compound; symmetry; case; measured; theory; remark; result
cubic K2ReCl6; -; -1.5% [001] uniaxial strain; unstrained K2ReCl6 (Fm-3m): ordered moment = 2.6 μB (for Re, neutron diffraction); TASK; not the ground state; largest spin moment on one atom 2.466 μB
LiCN; Pnma; -; -; TM; -; electron effective mass 1.41 electron masses
Hf4NbCN4; R3m; -; -; r2SCAN; -; "density 12.60 g/cm³; mean distance to the nearest neighbour 2.246 Å; lattice constant a 3.196 Å; lattice constant c 39.10 Å; mean distance from the Hf site to its 6 nearest neighbours 2.259 Å"
hexagonal LiO; P6_3/mmc, #194; -1.5% [1-100] uniaxial strain; unstrained LiO (P63/mmc): optical gap = 3.0 eV (powder, 295 K, UV/Vis diffuse reflectance); r2SCAN; -; calculated band gap 2.73 eV